Formula, Symmetry, Method, Result, measured
NiTe2, R-3m, r2SCAN+rVV10, atomic volume 23.7 A^3/atom, NiTe2 (P-3m1): volume 22.94 Å³/atom (diffraction)
orthorhombic Re₂CaBaO₆, Pmc2₁, DFT-HSE06, heat of formation -2.11 eV atom⁻¹, -